Calculated properties

Calculations on Rh2VSn [I4/mmm] with optB86b-vdW yield a spin magnetic moment μS on the vanadium atom of 1.08 μB.

Calculations on Eu3In2P4 [Pnnm] with vdW-DF-cx yield a net magnetic moment μ of 2.32 μB/atom.

Calculations on germanium-I with r2SCANh yield a TO(Γ) frequency of 303 1/cm and a long-wavelength LO phonon frequency ωLO of 303 1/cm. In the lab, it shows a zone-centre TO phonon of 300 cm⁻¹ (300 K, Raman) and a zone-centre LO phonon of 301 cm⁻¹ (300 K).

Calculations on CsSCN (cesium thiocyanate) [Pnma, No. 62] with revPBE (remark: it relaxed far from the starting structure) yield an E_f of -0.45 eV atom⁻¹. When it is measured, the formation enthalpy is -50 kcal/mol (298 K, thiocyanate).

With vdW-DF-cx, we obtain for ThOS [P4/nmm] an a-axis lattice constant of 3.948 Å and a lattice parameter c of 6.727 Å. In the lab, it shows a = 3.963, c = 6.747 Å (tetragonal).

With PBE0, we obtain for rock-salt calcium oxide (remark: without LO-TO splitting) a highest Γ-point phonon frequency of 279 1/cm. In the lab, it shows a highest zone-centre phonon of 311 cm⁻¹.

Calculations on δ-molybdenum mononitride [P6_3mc, No. 186] with r2SCAN+D4 yield a spin magnetic moment μS on the molybdenum atom of 0.00 μB.

Calculations on K2ZnSn2Se6 [P4/ncc, No. 130] (geometry: r2SCAN-rVV10) with CAM-B3LYP yield a calculated Eg of 5.12 eV. When K2ZnSn2Se6 (tetragonal) is measured, the band gap is 1.71 eV.